Computed values

trigonal CaMg₂Bi₂ in P-3m1, No. 164 was studied in DFT (PBEsol), where its B0 equals 38 GPa. Measurements on it find a bulk modulus of 36 GPa (resonant ultrasound spectroscopy).

Within DFT-LDA, PdAs2 in C2/c is found to have a B0 of 97 GPa.

monoclinic Ga₄SeS₃ in Pm, No. 6 was studied in DFT (PBEsol), where its B0 equals 22 GPa.

pyrite-type PtP₂ in Pa-3, No. 205 was studied in MACE-MPA-0 (machine-learned potential), where its B0 equals 182 GPa.

orthorhombic Cu₃CTe in Pmmm, No. 47 was studied in PET-OMAD-S (machine-learned potential), where its B0 equals 101 GPa.

GaInY2N4 in P2/m was studied in DFT (PBEsol), where its B0 equals 177 GPa.

Within r2SCAN meta-GGA, α′-Ag3In in Pm-3m is found to have a B0 of 93 GPa.

Within SevenNet-l3i5 (machine-learned potential), CoAs in Pnma is found to have a B0 of 155 GPa. Measurements on CoAs (Pnma) find a bulk modulus of 123 GPa (MnP-type orthorhombic, high-pressure diffraction).